Calculated properties

hybrid DFT (HSE06) predicts that KBiSTe (R3m, No. 160) has a theoretical width of the largest electronic gap close to E_F of 2.009 eV and a theoretical E_LUMO − E_HOMO of 2.009 eV.
hybrid DFT (HSE06) predicts that a (100) slab of FeSeO₄ (ferrous selenate) (Pmn2₁, No. 31) (11.9 Å slab) (remark: not the ground state) has an ionization energy of 7.17 eV.
DFT (r2SCAN) predicts that substitutional copper on the iron site in pyrite-type ferrous fluoride (site fraction 1/16) has a net spin magnetic moment per cell of 61 Bohr magnetons and a maximum atom-resolved spin moment of 3.642 Bohr magnetons.
In experiments on undoped AgAlO2 (3-layer polytype, R-3m), the band gap is 3.2 eV (powder, diffuse reflectance). DD-r2SCANH gives substitutional ruthenium on the aluminum site in 3R-silver aluminum oxide (site fraction 1/7) a theoretical width of the largest electronic gap close to E_F of 2.212 eV, a theoretical E_LUMO − E_HOMO of 2.212 eV, a net spin magnetic moment per cell of 1 Bohr magnetons and a maximum atom-resolved spin moment of 0.877 Bohr magnetons.
DFT (LDA) predicts that a neutral bromine monovacancy (3-fold site) in Cs₂ThBr₅I (I4mm, No. 107) (36 atoms per supercell) has a net spin magnetic moment per cell of 1.003 Bohr magnetons and a maximum atom-resolved spin moment of 0.352 Bohr magnetons.
hybrid DFT (HSE06) gives a (001) slab of Mg₂C₃ (dimagnesium tricarbide) (Pnnm, No. 58) (3.7 Å slab) a surface energy σ of 0.98 J m⁻².
rev-vdW-DF2 predicts that Ti₄AlSnC₂ (P-6m2, No. 187) has a density of states within about 0.4 eV of the Fermi energy of 0.427 states/eV per atom.
hybrid DFT (HSE06) predicts that substitutional antimony on the tellurium site in Cd₂HgSeTe₂ (C2, No. 5) (site fraction 1/8) has a theoretical width of the largest electronic gap close to E_F of 0.604 eV and a theoretical E_LUMO − E_HOMO of 0.000 eV.
DFT (LDA) predicts that a sheet of MoSeTe (P6₃mc, No. 186) (2 layers thick) (remark: doubtful) has an electron effective mass m* of 0.62 m₀.
DFT-PBEsol gives a neutral sulfur monovacancy in Ag₂CdGeS₄ (I-42m, No. 121) (32-atom cell, μ_i = μ_i(pure element)) a ΔE_f of 1.83 eV.
hybrid DFT (HSE06) gives W₂Fe₃Si (10-10) (P6₃/mmc, No. 194) (4.1 Å slab) a theoretical E_g of 0.00 eV.
DFT (LDA) gives TaNbC₂ (P4/mmm, No. 123) a density of states within about 0.4 eV of the Fermi energy of 0.337 states/eV per atom.
hybrid DFT (HSE06) predicts that substitutional boron on the aluminum site in InGa₂AlSb₄ (I-42m, No. 121) (site fraction 1/5) (remark: doubtful: it includes the strain energy of another functional's geometry) has an energy of substitution of 1.88 eV.
As measured, Fe3PO7 (R3m) has an ordered moment of 4.3 μB (rhombohedral, non-centrosymmetric, powder, for Fe). DFT-PBEsol gives grattarolaite (Fe₃PO₇) (remark: not the ground state) a maximum atom-resolved spin moment of 4.045 Bohr magnetons.
mBEEF predicts that Ag substituting for Pd in ZrPd2O6 (P-31m) (1 in 6) has a theoretical width of the largest electronic gap close to E_F of 0.390 eV and a theoretical E_LUMO − E_HOMO of 0.000 eV.
MACE-MPA-0 (machine-learned potential) gives substitutional silver on the ruthenium site in Nb₆RuAu (Pm-3, No. 200) (site fraction 1/4) an energy of substitution of 1.64 eV.
DFT (r2SCAN) gives CaAgCuSi₂ (100) (I-4m2, No. 119) (6.2 Å slab) a density of states within about 0.2 eV of the Fermi energy of 0.306 states/eV per atom.
DFT (r2SCAN) predicts that VAu₅ (P2/m, No. 10) has a longitudinal acoustic velocity (polycrystalline average) of 3.372 km s⁻¹, a transverse wave speed c_T in a polycrystalline solid of 1.404 km s⁻¹ and a θ_D from elastic constants of 183.0 K.
r2SCAN+D3(BJ) gives Cd₂SnS₂Se (11-20) (P3m1, No. 156) (9.9 Å slab) a surface energy σ of 0.64 J m⁻².
DFT (r2SCAN) gives substitutional lead on the aluminum site (next to 1 Al and 11 Cu) in Cu₈Al₃ (C2/m, No. 12) (11.1% Pb doping) a density of states within about 0.4 eV of the Fermi energy of 0.252 states/eV per atom.
DFT (r2SCAN) predicts that the (010) surface of Na2Cu2CrTe4 (C2/m) (4.0 Å film) has a surface energy σ of 0.32 J m⁻².
SevenNet-0 (machine-learned potential) predicts that Ni substituting for Si in La4Si2Sb (I-42d) (1 in 8) has an energy of substitution of 1.42 eV.
hybrid DFT (HSE06) gives InGa₃SbAs₃ (Pmm2, No. 25) a unit-cell edge length a of 4.164 Å, a cell length b of 4.166 Å, a volumetric mass density of 5.423 g/cm^3, a mean nearest-neighbor separation of 2.524 Å and a mean separation ⟨d⟩ between gallium and its 4 closest neighbors of 2.534 Å.
hybrid DFT (HSE06) predicts that K₂SiF₂Br₂Cl₂ (Fmmm, No. 69) has a volume per atom of 25.8 Å³ per atom.